Simulation summary

Within r2SCAN, SrCaIr2In8 (Pmm2) is found to have a cell length a of 4.322 Å, a cell parameter along the b axis of 8.699 Å, a unit-cell parameter c of 7.583 Å, a D_calc of 8.332 g/cc and an average nearest-neighbor distance of 2.820 Å.
Within r2SCAN, HfTi2PdNi3P4 (Pm) (+1% biaxial strain in the (001) plane) is found to have a cell length a of 6.214 Å, a cell parameter along the b axis of 3.659 Å, a unit-cell parameter c of 6.935 Å, a D_calc of 7.168 g/cc, an average nearest-neighbor distance of 2.346 Å and a shortest Pd–X distance (X in the first shell) of 2.390 Å.
NbV5 (P-3m1) (+1% uniaxial strain along [0001]) was studied in r2SCAN, where its cell length a equals 4.290 Å, its unit-cell parameter c equals 5.319 Å, its D_calc equals 6.810 g/cc, its average nearest-neighbor distance equals 2.575 Å, its shortest Nb–X distance (X in the first shell) equals 2.646 Å and its longest Nb bond length in the first coordination shell equals 2.659 Å.
NpSi2 (C2/c) (+3% biaxial strain in the (010) plane) was studied in PBEsol, where its cell length a equals 5.652 Å, its cell parameter along the b axis equals 5.426 Å, its unit-cell parameter c equals 7.746 Å, its D_calc equals 8.775 g/cc, its average nearest-neighbor distance equals 2.527 Å and its shortest Np–X distance (X in the first shell) equals 2.955 Å. Experiment gives unstrained NpSi2 (tetragonal, C_c (ThSi2 type), I41/amd) a density of 9.03 g/cm³ (calculated from lattice constants, X-ray).
Within r2SCAN, layered perovskite K2NiF4 (remark: not the ground state) is found to have a cell length a of 4.005 Å, a unit-cell parameter c of 13.02 Å, a D_calc of 3.385 g/cc and an average nearest-neighbor distance of 2.179 Å. As measured, K2NiF4 (I4/mmm) has a = 4.013, c = 13.088 Å (K2NiF4 type).
Within HSE06, La3TaS7 (Cmcm) (+1% biaxial strain in the (001) plane) is found to have a cell length a of 13.57 Å, a cell parameter along the b axis of 8.717 Å, a unit-cell parameter c of 9.112 Å, a D_calc of 5.067 g/cc, an average nearest-neighbor distance of 2.605 Å and a shortest S–X distance (X in the first shell) of 2.418 Å.
Within r2SCAN, Ag2CuSnTe4 (Fmm2) is found to have a cell length a of 8.703 Å, a cell parameter along the b axis of 8.712 Å, a unit-cell parameter c of 13.02 Å, a D_calc of 6.113 g/cc and an average nearest-neighbor distance of 2.644 Å.
Co3GaAl2In (C2/m) (-3% biaxial strain in the (001) plane) was studied in PBEsol, where its cell length a equals 5.615 Å, its cell parameter along the b axis equals 8.005 Å, its unit-cell parameter c equals 4.910 Å, its D_calc equals 7.446 g/cc, its average nearest-neighbor distance equals 2.445 Å and its shortest Ga–X distance (X in the first shell) equals 2.445 Å.
Within r2SCAN, Gd2S3-type Y2O3 (+1.6% biaxial strain in the (001) plane) is found to have a cell length a of 6.073 Å, a cell parameter along the b axis of 3.369 Å, a unit-cell parameter c of 12.72 Å, a D_calc of 5.762 g/cc, an average nearest-neighbor distance of 2.279 Å and a shortest O–X distance (X in the first shell) of 2.255 Å. In the lab, unstrained Y2O3 (Ia-3) shows a density of 5.033 g/cm³ (theoretical (fully dense) density).
LiMgSc8Cd2Zn4 (P2/m) was studied in r2SCAN, where its cell length a equals 8.406 Å, its cell parameter along the b axis equals 4.833 Å, its unit-cell parameter c equals 8.443 Å, its D_calc equals 4.513 g/cc, its average nearest-neighbor distance equals 2.913 Å and its β (conventional cell) equals 109.8 °.
stannite-type Cu2HgSiTe4 was studied in HSE06, where its cell length a equals 6.152 Å, its unit-cell parameter c equals 11.92 Å, its D_calc equals 6.378 g/cc, its average nearest-neighbor distance equals 2.590 Å, its shortest Te–X distance (X in the first shell) equals 2.539 Å and its longest Te bond length in the first coordination shell equals 2.847 Å. Experiment gives Cu2HgSiTe4 (I-42m) a = 6.095 Å (tetragonal) and a density of 6.551 g/cm³ (stannite, 300 K, X-ray).
Within r2SCAN+D3(BJ), C14H16Cl2N2O6 (P-1) (at 8 GPa) is found to have a cell length a of 4.616 Å, a cell parameter along the b axis of 6.243 Å, a unit-cell parameter c of 11.14 Å, a D_calc of 2.144 g/cc, an average nearest-neighbor distance of 1.160 Å and a shortest N–X distance (X in the first shell) of 1.015 Å. When C14H16Cl2N2O6 (P-1) is measured, a = 4.966, b = 7.477, c = 11.845 Å (single crystal, 180 K, single-crystal X-ray diffraction, on the paper's own axes).